Ca₅B₃O₉F (No. 8), ε_[010] = +1.5%, uniaxial by r²SCAN => static dielectric constant 11
SrLi2GeS2Se2 (C2), +2% biaxial strain in the (001) plane, other dimensions held by r²SCAN => static dielectric constant 10
K₂SrCd₂S₄ (No. 12) by PBEsol => static dielectric constant 11
MgPbTi₂O₆ (No. 25) by PBEsol => static dielectric constant 23
Be3Zn3Te4Se2 (P1) by PBEsol (remark: doubtful: it relaxed to a cell whose proportions differ from the given one's by over 8%) => static dielectric constant 10
Ca₃MgF₈ (No. 71) by PBEsol => static dielectric constant 7
CdCN2 (R-3m), +0.5% biaxial strain in the (0001) plane by r2SCAN+D3(BJ)-ATM => static dielectric constant 11
GaAlSTe₂ (No. 9) by PBEsol => static dielectric constant 11
NaPS₂ (No. 15) by PBEsol (remark: doubtful) => static dielectric constant 54
GaAlSTeSe (P1) by r²SCAN => static dielectric constant 9
NaRhS₂ (No. 164) by PBEsol (remark: doubtful) => static dielectric constant 14
Mg2TiO4 (P-3m1), +1.5% shear strain between [1-100] and [0001] by r²SCAN => static dielectric constant 9 [experimental value: unstrained Mg2TiO4 (Fd-3m): static permittivity = 14.2 (ceramic, at microwave frequency)]
8H-silicon carbide (No. 186), ε_[11̄00] = -3%, uniaxial by r2SCAN+D3(BJ)-ATM => static dielectric constant 10 [experimental value: unstrained SiC (phase not stated): static permittivity = 10.03]
Ba2SrB2O6 (R-3m) by PBEsol => static dielectric constant 12
ZnAl2SnO6 (R3) by PBEsol => static dielectric constant 13
AcInSe₂ (No. 166) by PBEsol (remark: doubtful) => static dielectric constant 24
Rb₂KTeH (No. 123) by r²SCAN => static dielectric constant 11
Cd2Zn2SeS3 (C2), on the lattice of Mg2Zn2SeS3 by r²SCAN => static dielectric constant 9
post-perovskite magnesium metagermanate (No. 63), (010) plane strained biaxially by +1% by r²SCAN => static dielectric constant 25 [experimental value: unstrained MgGeO3 (Pbca): static permittivity = 6.8 (polycrystal, microwave dielectric measurement)]
Ba3Sn2O7 (Cmmm), +2% biaxial strain in the (001) plane, other dimensions held by PBEsol => static dielectric constant 32
BeAg₂GeS₄ (No. 82), sheared by +3.38% between the [110] and [001] axes by PBEsol => static dielectric constant 10
In2Al2P3As (R3m) by r²SCAN => static dielectric constant 11
BaCaIn₂Al₂Te₈ (No. 89) by r²SCAN => static dielectric constant 12
Ba₂GaO₃Br (No. 129) by PBEsol => static dielectric constant 17